DFT results

chalcopyrite silver indium selenide, Pt_{In} center, 1 of 8 replaced
functional: HSE06 hybrid DFT
theoretical widest gap near the Fermi level: 0.208 eV
theoretical gap between filled and empty levels: 0.000 eV
expt.: undoped AgInSe2 (I-42d): band gap = 1.2 eV (powder, optical band gap)

Cd₆STe₅ (P3m1), V_{Cd}⁰ center (site 4 of 6), 36-atom supercell
functional: WC
theoretical widest gap near the Fermi level: 0.258 eV
theoretical gap between filled and empty levels: 0.000 eV

zinc-blende magnesium selenide (F-43m)
functional: SCAN+rVV10
theoretical widest gap near the Fermi level: 3.319 eV
theoretical gap between filled and empty levels: 3.319 eV
expt.: band gap = 4.0 eV (zincblende)

Cu₂ZnSnS₄ (CZTS) (I-42m), Na_{Cu} center, 1 of 8 replaced
functional: r2SCAN meta-GGA
theoretical widest gap near the Fermi level: 0.392 eV
theoretical gap between filled and empty levels: 0.392 eV